Simulation summary

SCAN predicts that rhombohedral potassium niobate (ε = +1.5% along [11̄00], all other strain components zero) has a calculated smallest direct gap of 3.653 eV.
PBEsol gives YSi₂NbO₈ (space group I4̄m2, No. 119) (remark: doubtful) a mean electron effective mass of 2.16 m_e.
PBE0 predicts that HfS₂ (hafnium disulfide) (space group R3̄m, No. 166) (ε = +1% along [0001], all other strain components zero) (remark: doubtful: the step to a band edge, which was taken from another method's bands, may not hold here) has a calculated band gap of 2.73 eV. Experimentally, unstrained HfS2 (P-3m1) has a band gap of 1.9 eV.
HSE06+D3(BJ) gives 3R-tantalum disulfide (under biaxial strain of +2% in the (0001) plane) a volume of 18.8 Å³/atom. When unstrained TaS2 (Fmm2) is measured, the volume is 35.06 Å³/atom (diffraction).